Computed values

compound; symmetry; system; expt.; functional; remark; magnetic moment [μ_B/atom]
VHfS4; P2/m; -; -; DFT-HSE06; -; 0.17
calcium chromite spinel; -; -; -; DFT-r2SCAN; -; 0.86
PdNi; -; (100) film, about 13 Å thick ({111} on the underlying cubic axes), with Au for the outermost Pd; -; DFT-PBE; -; 0.45
CoPd; Pmmn; (100) surface, 7.9 Å film; -; DFT-PBEsol; -; 1.13
KFeCl3(001) surface; Pnma; 21.3 Å film; -; DFT-PBEsol; -; 0.80
Nb2Cr2CN; P21/m; (010) surface, 7.6 Å film; -; DFT-r2SCAN; doubtful; 0.27
potassium hexafluororhodate(IV) (K2RhF6); P-3m1; -; -; DFT-r2SCAN; -; 0.11
L12 Ni3Fe; Pm-3m; -; saturation moment per atom 1.183 μB (magnetic induction); WC; -; 1.17
MnPtS4; P2/m; -; -; LDA (VWN)+U; -; 0.51
CrIr3Si4; R3; -; -; RPBE; -; 0.11
MgFe2O3; -; (001) film, about 13 Å thick, with Ni for the outermost Fe; -; DFT-PBEsol; doubtful; 0.94
MnCoSi; Pnma; -; -; DFT-PBEsol; -; 0.92
β-FeB; Pnma; -; saturation moment per atom 0.56 μB (FeB type, bulk magnetic measurements); optB88-vdW; -; 0.57
TiNbO4; I-4m2; (100) surface, 5.9 Å film; -; DFT-PBEsol; -; 0.02
lithium iron arsenide (LiFeAs); -; (100)-oriented slab, about 8 Å thick; -; DFT-PBE; -; 0.55
Mn2BiSbSe4I2; Cm; -; -; DFT (LDA); -; 1.00